Computed values

Al3P2As [P3m1] (+1.5% uniaxial strain along [0001]) was studied in LDA, where its cell volume per atom equals 20.9 Å^3/atom.
PbCaZr₂O₆ [#123] was studied in r²SCAN+rVV10, where its cell volume per atom equals 14.0 Å^3/atom.
Within PET-OMat-S (machine-learned potential), Mn₃Co₃Sn₂ [#115] is found to have a cell volume per atom of 14.0 Å^3/atom.
Within PBEsol, LaEuP₂O₈ [#119] ((110)-plane biaxial strain: +2%) is found to have a cell volume per atom of 13.2 Å^3/atom.
Sn₃GeSe₄ [#74] was studied in r2SCAN, where its cell volume per atom equals 27.5 Å^3/atom.
TiO₂ [#227] ((001)-plane biaxial strain: -1.5%) was studied in rigid-ion Morse (force field), where its cell volume per atom equals 23.1 Å^3/atom. When unstrained TiO2 (P42/mnm) is measured, the volume is 10.38 Å³/atom (diffraction).
Ruddlesden–Popper Ba₃Zr₂O₇ was studied in PBE, where its cell volume per atom equals 16.4 Å^3/atom.
L12 Fe₃Pd (moments aligned ferromagnetically) was studied in PBEsol, where its cell volume per atom equals 12.5 Å^3/atom. Experimentally, Fe3Pd (Pm-3m) has a volume of 13.91 Å³/atom (diffraction).